Calculated properties

Task: estimate the PBE result for Li3Y3FeGe2 (space group P-62m).
Answer: atomic volume 20.6 Å^3/atom

Q: What does HSE06 give for trigonal SmCrTeO6 (space group P-31c, trigonal)?
A: The atomic volume is 12.7 Å^3/atom.

Q: What does r2SCAN+rVV10 give for triclinic Rb2BaCrBr6 (space group P-1, triclinic)?
A: The atomic volume is 33.9 Å^3/atom.

Q: What does r2SCAN give for SrPt3P (space group P4/nmm)?
A: The atomic volume is 18.4 Å^3/atom.

Q: What does r2SCAN+U give for tetragonal NaTl2MnF6 (space group I4/mmm, tetragonal)?
A: The atomic volume is 15.1 Å^3/atom.

Q: What does PBE give for PbFCl-type BaHCl?
A: The atomic volume is 23.6 Å^3/atom.
When it is measured, the volume is 23.32 Å³/atom (diffraction).

Q: What does r2SCAN give for tetragonal Rb2AgCuF6 (space group I4/mmm, tetragonal)?
A: The atomic volume is 15.2 Å^3/atom.

Q: What does r2SCAN+rVV10 give for monoclinic K2Hg2PtCl8 (space group C2/m, monoclinic)?
A: The atomic volume is 25.9 Å^3/atom.

Q: What does r2SCAN give for RhIrCu2Zn4 (space group P4/mmm)?
A: The atomic volume is 13.0 Å^3/atom.

Q: What does r2SCAN give for tetragonal Cr2SiO6 (space group P42/mnm, tetragonal)?
A: The atomic volume is 8.8 Å^3/atom.

Q: What does r2SCAN+D4 give for orthorhombic SCl2 (space group P212121, orthorhombic)?
A: The atomic volume is 26.1 Å^3/atom.

Task: estimate the r2SCAN+rVV10 result for hexagonal Eu3IF5 (space group P-6m2, hexagonal).
Answer: atomic volume 17.4 Å^3/atom

Q: What does r2SCAN+U give for monoclinic CsFe2O4 (space group C2, monoclinic)?
A: The atomic volume is 19.3 Å^3/atom.

Q: What does r2SCAN give for Fr5Pb2F9 (space group R32)?
A: The atomic volume is 27.4 Å^3/atom.

Q: What does r2SCAN+rVV10 give for triclinic Au2AsS2 (space group P-1, triclinic)?
A: The atomic volume is 24.0 Å^3/atom.

Q: What does HSE06 give for rhombohedral MgSi(BO3)2 (space group R-3, rhombohedral)?
A: The atomic volume is 8.2 Å^3/atom.